compound & space group & case & theory & volume [Å³/atom] & measured \\
\hline
Nb4C2SeSTe2 & Cm & +1% biaxial strain in the (100) plane & HSE06+D3(BJ) & 16.9 & - \\
VPd & No. 51 & +0.75% uniaxial strain along [100] & MACE-MPA-0 (machine-learned potential) & 14.3 & - \\
ZnAlB4 & No. 71 & - & GGA-PBEsol & 8.7 & - \\
YSnN2 & No. 166 & - & PET-OMat-S (machine-learned potential) & 15.0 & - \\
Nb2W & No. 139 & - & GGA-PBEsol & 16.8 & - \\
ZrNi6Al & P4/mmm & - & EAM (force field) & 12.5 & - \\
Tl3H2Br & No. 71 & at 1.5 GPa & LDA & 20.4 & - \\
RbKAuSb & No. 11 & - & LDA & 32.1 & - \\
Ti6HfNb2In3 & Cmmm & - & HSE12+SOC & 18.6 & - \\
CO2 & No. 5 & -2% biaxial strain in the (001) plane & r²SCAN & 8.9 & unstrained CO2 (Pa-3): volume 14.82 Å³/atom (150 K, diffraction) \\
MgAl2Se2S2 & No. 3 & - & r²SCAN & 23.5 & - \\
NiGe & No. 129 & -4.5% biaxial strain in the (110) plane & HISS & 11.8 & unstrained NiGe (Pnma): volume 13.40 Å³/atom (diffraction) \\
Pd7Au & No. 225 & - & PET-MAD-S 1.6 (machine-learned potential) & 15.3 & - \\
In2GaAlAs4 & No. 8 & - & MACE-MPA-0+D3(BJ) (machine-learned potential) & 25.6 & - \\
GeSi3C3Sn & No. 160 & - & HSE & 13.9 & - \\
V3Ir5 & No. 38 & - & MS-PBEl & 13.6 & - \\